DFT results

LDA gives BeMnO2 in P-4m2 (compare: mixture) a LDA-calculated energy gap of 1.02 eV.
LDA gives Ti6Nb7Mo3Cu2 in P4mm (compare: mixture) a LDA-calculated energy gap of 0.00 eV.
LDA gives La2SeS2 in P-3m1 (compare: structure) a LDA-calculated energy gap of 2.02 eV.
LDA predicts that rhombohedral KAsF6 (compare: mixture) has a LDA-calculated energy gap of 5.55 eV.
LDA predicts that LiOsWO6 in P321 (compare: mixture) has a LDA-calculated energy gap of 0.00 eV.
LDA predicts that CaNi3In2 in P6/mmm (compare: mixture) has a LDA-calculated energy gap of 0.00 eV.
When LaSb (Fm-3m) is measured, the band gap is 0 eV (NaCl type, a metal, no gap). LDA predicts that B1 LaSb (compare: elements) has a LDA-calculated energy gap of 0.00 eV.
LDA predicts that KLi(ClO4)2 in P-3 (compare: mixture) has a LDA-calculated energy gap of 6.27 eV.
LDA predicts that GdTa4C5 in R-3m (compare: mixture) has a LDA-calculated energy gap of 0.00 eV.
Experiment gives YPtIn (P-62m) a band gap of 0 eV (a metal, no gap). LDA predicts that YPtIn in P-62m (compare: mixture) has a LDA-calculated energy gap of 0.00 eV.